cubic Ca4N4Ti (No. 215); HSEsol; formation enthalpy -0.9 eV atom⁻¹
cubic neodymium hafnate (No. 227); r2SCAN (remark: 4f moments left out); total magnetic moment per atom 0.0 μB/atom
orthorhombic GaHf2KO6 (No. 63); HSE06; calculated min. direct gap 5.61 eV
Hf3TiO8 (I-42m); G₀W₀@r2SCAN; calculated direct–fundamental quasiparticle gap difference (G₀W₀, electron–hole interaction neglected) 0.15 eV
rhombohedral Ba3Se2SrTe2 (No. 166); r2SCAN+rVV10; rigidity modulus 22 GPa; E 55 GPa
hexagonal C2SnZr3(10-12) surface (No. 194); r2SCAN; work function Φ 3.4 eV
monoclinic S9Sc8Se3Tl (No. 6); r2SCAN; elongation of the equilibrium crystal shape 1.11; flatness of the crystal's equilibrium form 4.31; proportion of the equilibrium particle surface occupied by the dominant facet type 69 %; mean surface energy of the equilibrium morphology 0.24 J/m^2; energy of formation of a 5 nm nanocrystal -1.961 eV atom⁻¹; equilibrium crystal shape (ECS) sphericity Ψ 0.61
orthorhombic AlCa2O5Sc (No. 62); HSE06; calculated bandgap 5.2 eV
triclinic BaO5Sn2 (No. 2); HSE06; calculated min. direct gap 4.37 eV; calculated SOC-corrected band gap 4.29 eV; mass per unit volume 5.78 g/cm³; energy above the convex hull of competing phases 17 meV/atom
perovskite neodymium gallate; r2SCAN; ε∞ 4.46; lowest optical phonon frequency at Γ 95 cm⁻¹; highest Γ-point phonon frequency including LO–TO splitting 687 cm⁻¹; vs experiment: electronic permittivity = 4.08 (along b, 295 K, infrared generalized ellipsometry)
orthorhombic AlAs2Cs2Li (No. 64); r2SCAN+rVV10; mass per unit volume 4.42 g/cm³; energy above the convex hull of competing phases 13 meV/atom; cohesive energy (E_coh) 2.96 eV atom⁻¹
monoclinic chromium(II) chloride (No. 12); r2SCAN+U+rVV10; mass per unit volume 3.01 g/cm³; energy above the convex hull of competing phases -79 meV/atom; vs experiment: CrCl2 (Pnnm): density = 2878 kg/m³, or 2.878 g/cm³ (298 K)
orthorhombic Co3HfScSi3Zr (No. 33); r2SCAN; K0 155 GPa
monoclinic lithium orthoantimonate (No. 13); DD-r2SCANH with spin-orbit coupling; DD-r2SCANH minimum direct gap minus fundamental gap 0.14 eV
tetragonal Pa3Se2Si5 (No. 139); r2SCAN; formation enthalpy -0.8 eV atom⁻¹
orthorhombic AcGeSn(041) surface (No. 63); LDA; work function Φ 4.0 eV
triclinic CaLi2Mo6Se8(01-1) surface (No. 2); r2SCAN (remark: may be polar); surface energy γ 0.4 J/m^2
hexagonal Ga5NO6 (No. 186); r2SCAN+rVV10; total magnetic moment per atom 0.0 μB/atom
orthorhombic S3ScSm (No. 62); r2SCAN; rigidity modulus 39 GPa; E 102 GPa
tetragonal CsNaSe (No. 129); r2SCAN+rVV10; formation enthalpy -1.3 eV atom⁻¹
MgBeF4 (I-4); HSE06; calculated bandgap 9.0 eV
orthorhombic AlB4V (No. 71); r2SCAN; total magnetic moment per atom 0.0 μB/atom
TbBeP (P63/mmc); r2SCAN (remark: 4f moments left out); total magnetic moment per atom 0.0 μB/atom
orthorhombic vanadium(II) phosphate (No. 53), neutral vanadium vacancy defect; r2SCAN+U; change in total cell magnetization due to one vacancy 1.76 μB